{"compound": "ordered Cs0.75Rb0.25H", "space_group": "Im-3m, cubic", "method": "r2SCAN+rVV10", "heat of formation [eV per atom]": -0.28}
{"compound": "melonite (NiTe2)", "system": "(0001) surface, no spin", "method": "DFT (PBE)", "vacuum work function [eV]": 4.55, "measured": "work function = 4.5 eV (single crystal, (0001) face, 300 K, low-energy cutoff in two-photon photoemission)"}
{"compound": "Si: silicon with 1 Pd and 2 H added, and 1 Si removed, in charge state −1, structure 606cb8", "method": "PBEsol", "energy relative to the starting structure [eV]": -0.65}
{"compound": "YNiAl2", "space_group": "Cmcm, orthorhombic", "method": "r2SCAN meta-GGA", "net magnetization [μ_B/atom]": 0.00}
{"compound": "Cu2O:N ([N] = 10^15 cm⁻³, growth temperature 950 °C, anion share 1)", "method": "r2SCAN", "remark": "in holes, at the solubility limit", "common logarithm of the doping limit per cubic centimetre": 20.35}
{"compound": "purple plague (AuAl2)", "system": "(331) surface", "method": "DFT (PBE)", "vacuum work function [eV]": 4.40}
{"compound": "RbLaO2", "space_group": "R-3m, rhombohedral", "method": "r2SCAN meta-GGA", "self-trapping energy E_ST of a hole [eV]": 0.48, "hole polaron level depth (ε_pol − E_VBM) [eV]": 1.81}
{"compound": "PdGe2Te4", "space_group": "R-3m, rhombohedral", "method": "r2SCAN meta-GGA", "heat of formation [eV per atom]": -0.16}
{"compound": "Gd2Pt6Cu2B", "space_group": "Amm2, orthorhombic", "method": "r2SCAN meta-GGA", "calculated density [g/cm³]": 14.93, "decomposition energy (negative if stable) [meV per atom]": 19, "cohesive energy E_c [eV per atom]": 5.90, "total density of states (TDOS) at E_F [per eV per atom]": 0.33}
{"compound": "AcPdAs", "space_group": "P63/mmc, hexagonal", "method": "r2SCAN meta-GGA", "calculated density [g/cm³]": 9.34, "cohesive energy E_c [eV per atom]": 4.86, "total density of states (TDOS) at E_F [per eV per atom]": 0.081}
{"compound": "GaCl", "space_group": "C2/m", "method": "r2SCAN+rVV10", "heat of formation [eV per atom]": -0.90}
{"compound": "RbBaNiF7", "space_group": "Cc, monoclinic", "method": "r2SCAN+U", "mean atomic volume [Å3/atom]": 15.5}
{"compound": "beta-Li3TaO4", "method": "r2SCAN+rVV10", "calculated density [g/cm³]": 6.00, "decomposition energy (negative if stable) [meV per atom]": -29, "cohesive energy E_c [eV per atom]": 5.82}
{"compound": "Pb2CuI5", "space_group": "P3m1", "method": "r2SCAN+rVV10", "mean atomic volume [Å3/atom]": 37.9}
{"compound": "Pd3Ti (L12) at Ti richness 0.5", "method": "DFT (PBE)", "⟨γ⟩ [J m-2]": 1.45, "average surface stress [N/m]": 1.07}
{"compound": "Zn–GaP(110) junction with its 2-plane AlP interlayer terminated by P on the Zn side", "method": "r2SCAN", "energy barrier for electrons [eV]": 1.19}
{"compound": "BiSF", "space_group": "I4/m, tetragonal", "method": "r2SCAN meta-GGA", "net magnetization [μ_B/atom]": 0.00}
{"compound": "SrAl2S4", "space_group": "I422, tetragonal", "method": "r2SCAN+U ΔSCF, scaled to measurement", "estimated position of the lowest-energy 4f–5d absorption of divalent europium [eV]": 2.93}
{"compound": "RbYO2", "space_group": "R-3m, rhombohedral", "method": "r2SCAN meta-GGA", "calculated density [g/cm³]": 5.01, "decomposition energy (negative if stable) [meV per atom]": -116, "cohesive energy E_c [eV per atom]": 5.58}
{"compound": "γ-In2S3", "space_group": "P-3m1", "method": "r2SCAN+rVV10", "net magnetization [μ_B/atom]": 0.00}
{"compound": "CuAlTe2", "space_group": "Pmc21", "system": "interstitial H", "method": "the study of a defect in HSE06 (on r2SCAN's structures)", "donor level below the CBM (HSE06) [eV]": 1.32, "defect acceptor charge transition level (CTL) relative to E_V from the HSE06 hybrid functional [eV]": 0.38, "HSE06 energy separation between the deepest defect level and the nearest band edge [eV]": 0.38}
{"compound": "YGaGeO5", "space_group": "Pbam, orthorhombic", "method": "HSE06 hybrid DFT", "calculated band gap [eV]": 5.26}
{"compound": "HfO2: monoclinic HfO2 with 2 Al added, and 2 Hf and 1 O removed, structure e1d2c3", "method": "PBEsol", "energy relative to the starting structure [eV]": -0.66}
{"compound": "ZrP2", "space_group": "Pnma", "system": "(102) surface", "method": "r2SCAN meta-GGA", "surface energy [J m-2]": 1.33}